Computed values

[PBEsol] Ti₂Sn₂Te₃SSe₄ (#1), applied [010]–[001] shear of +3.6% (remark: doubtful: the gap is so narrow that the bands may be crossed or inverted): computed lowest direct bandgap = 0.387 eV
[HISS] Al2Se3 (Cc), +2% biaxial strain in the (001) plane, other dimensions held: computed lowest direct bandgap = 3.414 eV, strain energy = 3.978 meV per atom, average in-plane normal stress (+ tensile, − compressive) = 1.194 GPa; vs experimental value: unstrained Al2Se3 (Cc): band gap = 3.1 eV
[PBEsol+U] RbLiZrF₆ (#149): computed lowest direct bandgap = 7.202 eV
[PBEsol] MgZn₃S₄ (#25): computed lowest direct bandgap = 2.303 eV; vs experimental value: Zn0.75Mg0.25S (alloy, P63mc): band gap = 3.95 eV (film, 300 K, optical transmission)
[B3PW91] Li₂CdGeSe₂Te₂ (#5): computed lowest direct bandgap = 2.260 eV
[CAM-B3LYP] RbCuTe (#187): computed lowest direct bandgap = 4.169 eV
[MS0] Rb₂TiCl₄Br₂ (#139), +2.4% biaxial strain parallel to (001), zero out-of-plane strain: computed lowest direct bandgap = 2.470 eV
[LDA] Ga₂B₂AsP₃ (#6): computed lowest direct bandgap = 0.456 eV
[PBEsol] Cd4Zn3S6Se (R3m), +0.5% biaxial strain in the (0001) plane: computed lowest direct bandgap = 0.685 eV
[evGW@r²SCAN] MgTe (#136): computed lowest direct bandgap = 4.462 eV; vs experimental value: MgTe (zincblende, F-43m): band gap = 3.4 eV (direct, low temperature)
[DD-RSH-CAM] K2RuO2Cl4 (I4/mmm): computed lowest direct bandgap = 5.133 eV
[mBJ] ZnGaPS (#160): computed lowest direct bandgap = 3.185 eV
[optB86b-vdW] Al4PAsSb2 (R3m), +2.4% shear strain between [1-100] and [11-20]: computed lowest direct bandgap = 0.354 eV
[LC-ωPBE] Ba3La4O9 (R3): computed lowest direct bandgap = 9.514 eV
[HSE06] MgHgS2 (P3m1): computed lowest direct bandgap = 1.539 eV
[PBEsol] K₂LaYO₄ (#10): computed lowest direct bandgap = 3.515 eV